| formula | space group | system | measured | theory | remark | result |
|---|---|---|---|---|---|---|
| ordered Ge0.125Si0.875 | Amm2 | neutral v_Si (site 1 of 5), 32-atom cell, Si-rich | - | PBE | doubtful | formation energy 3.2 eV |
| TiAu2 | I4/mmm | (001) surface, 12.7 Å film | - | PBE | - | magnetic moment 0.2 μB/atom |
| rocksalt HfN (001) | - | 9.1 Å film | - | PBE | - | mean distance to the nearest neighbour 2.205 Å; distance between the film's outermost nuclei 6.917 Å; shortest distance between two atoms 2.140 Å |
| Al1 In1 O3 (100) | C2/m | 12.8 Å film | - | LDA | - | ionization potential 7.0 eV |
| SnGe3 | R3m | (11-20) surface, 8.3 Å film, hydrogen-capped | - | RPBE+D3 | - | ionization potential 4.4 eV |
| ordered InP0.5As0.5 | P1 | - | - | r2SCAN | - | hole mass (harmonic mean over directions) 0.095 m_e |
| Ni1 Pt3 Si4 Ti4 | P-43m | - | - | PBE | doubtful | mean electronic relative permittivity 19.40; long-wavelength refractive index (mean over directions) 4.405 |
| Ni1 Pt2 Te3 | C2/m | - | - | MACE-MPA-0 (machine-learned potential) | - | volume 23 Å³/atom |
| ordered TiSi0.5Ge0.5 | P21/m | - | - | r2SCAN | doubtful: it includes the strain energy of another functional's geometry | formation energy -0.7 eV/atom |
| Co2PBr | P-6m2 | - | - | PBE | - | volume 14 Å³/atom |
| Cd1 Pb1 Se1 Te1 | R3m | - | - | PET-OMat-S (machine-learned potential) | without LO-TO splitting | highest zone-center phonon 126 cm-1 |
| ordered Sr0.5Ca0.5TiO3 | I-42m | - | - | PBEsol | - | volume 11 Å³/atom |
| S2 Se2 Sn1 Ta1 | Pm | two-dimensional (2D) nanosheet, 2 layers | - | PBE+D3(BJ) | - | mean distance to the nearest neighbour 2.533 Å; height between the outermost atoms 8.867 Å; mean spacing of the layers 5.855 Å |
| Ca2 O4 Sn1 | Pbam | - | volume = 13.02 Å³/atom (diffraction) | MACE-MPA-0 (machine-learned potential) | - | volume 14 Å³/atom |
| Cd1 Na2 Sb2 Sr1 | Pmc21 | neutral v_Cd, 24-atom cell | - | AM05 | - | theoretical widest gap near the Fermi level 0.280 eV; theoretical gap between filled and empty levels 0.000 eV |
| Cs2 O1 | - | (11-20)-oriented film, about 8 Å thick, with K for the outermost Cs | - | r2SCAN | - | electron affinity 1.1 eV |
| F2 Sn1 (111) | Fm-3m | 10.0 Å film | - | SevenNet-l3i5 (machine-learned potential) | - | surface energy 0.1 J/m2 |
| Pt1 S2 Se2 Sn1 | Pm | two-dimensional (2D) nanosheet, 1 layer | - | PBE+D3(BJ) | - | cleavage energy 0.5 J/m2 |
| Br1 Cl1 Ti1 (100) | P4/nmm | 6.9 Å film | - | PBEsol | - | theoretical band gap 0.5 eV |
| Hf3Ge2 | P4/mbm | (100) surface, 10.7 Å film | bulk Hf3Ge2 (P4/mbm): band gap = 0 eV (metallic, no gap) | MS2 | - | theoretical band gap 0.0 eV |
| Sr2ZrNbO6 | Fm-3m | - | - | LAK | - | density of states within about 0.4 eV of the Fermi level 0.217 states/eV per atom |
| Co | Fm-3m | neutral N_i, 27-atom cell | - | PBEsol | - | density of states within about 0.4 eV of the Fermi level 1.120 states/eV per atom; spin polarisation near the Fermi level -51.71 %; largest spin moment on one atom 1.710 μB |
| ordered PbSe0.75S0.25 | Pm-3m | - | - | MACE-MPA-0 (machine-learned potential) | - | shear modulus (Hill average) 22.32 GPa; Young's modulus (Hill average) 57.49 GPa; energy of mixing from PbS and PbSe in the Fm-3m structure 4.735 meV/atom; Poisson's ratio (Hill average) 0.288; longitudinal speed of sound in a polycrystal 3.118 km/s; transverse speed of sound in a polycrystal 1.701 km/s |
| ordered Sn0.5Ge0.5O2 (110) | I41md | 4.7 Å film | - | PBE+D3 | doubtful: it includes the strain energy of another functional's geometry | surface energy 1.0 J/m2 |